Computed values

We ran HSE06 on Al₂GaN₃ in No. 186 ((0001) in-plane biaxial strain of +1%) and found that its calculated Eg^dir is 4.520 eV. In the lab, Al2GaN3 (alloy, P63mc) shows a band gap of 4.87 eV (film, optical transmittance and reflectance). When Pb₄Se₂SnTe₃ in No. 160 ((0001) in-plane biaxial strain of -1.5%) is calculated with r2SCAN, the average volume per atom is 31.6 Å³ per atom. When GaN₄ScY₂ in No. 47 is calculated with PET-MAD-S 1.6 (machine-learned potential) (remark: without LO-TO splitting), the highest Γ-point phonon frequency is 642 cm^-1. When HfMo₂Ru₄Si₅ in No. 139 is calculated with PBEsol, the average volume per atom is 13.4 Å³ per atom. We ran r2SCAN on InAl3Sb4 in I-42m and found that its lattice parameter a is 6.268 Å, its length of lattice vector c is 12.52 Å, its mass per unit volume is 4.609 g/cm³, its mean nearest-neighbor separation is 2.692 Å, its minimum first-shell coordination distance d_min of In is 2.820 Å and its distance from In to its farthest first-shell neighbor is 2.820 Å. When C₄MoSi₂Ti in No. 156 (P = 12 GPa) is calculated with HSE06, the average volume per atom is 11.0 Å³ per atom. We ran HSE06 on AlGa₃Y₂Zn₄ in No. 21 and found that its formation energy per atom is -0.45 eV atom⁻¹. When P₂ScTi in No. 123 is calculated with SevenNet-0 (machine-learned potential) (remark: without LO-TO splitting), the highest Γ-point phonon frequency is 334 cm^-1. We ran PBEsol on AsGe₅Ti₃ in No. 5 and found that its formation energy per atom is -0.55 eV atom⁻¹. We ran PET-OMat-S (machine-learned potential) on zinc indium selenide in No. 111 ((001) in-plane biaxial strain of -1%) and found that its average volume per atom is 28.1 Å³ per atom. Measurements on unstrained ZnIn2Se4 (I-4) find a volume of 26.60 Å³/atom (diffraction). We ran r2SCAN+D3(BJ) on BiInSb₂Se₂Te₄ in No. 6 (remark: without LO-TO splitting) and found that its highest Γ-point phonon frequency is 179 cm^-1. When AlGaMgSSeTe₂ in No. 1 ((010) in-plane biaxial strain of +1.5%) is calculated with PBEsol, the average volume per atom is 27.9 Å³ per atom. We ran LDA on lithium aluminum tetrafluoride in No. 65 and found that its calculated Eg^dir is 7.462 eV. When WC-type vanadium(III) nitride in No. 187 is calculated with RPA@r2SCAN (remark: doubtful: it includes the strain energy of another functional's geometry), the formation energy per atom is -1.17 eV atom⁻¹. Experimentally, VN (Fm-3m) has a formation enthalpy of -217.2 kJ/mol (298 K). When Al₃GaIn₂P₆ in No. 21 is calculated with PET-MAD-S 1.6 (machine-learned potential), the Debye characteristic temperature from elastic data is 397.5 K. When Ir₄Ni in No. 71 is calculated with r2SCAN, the DOS within ~0.2 eV of EF is 1.096 states/eV per atom.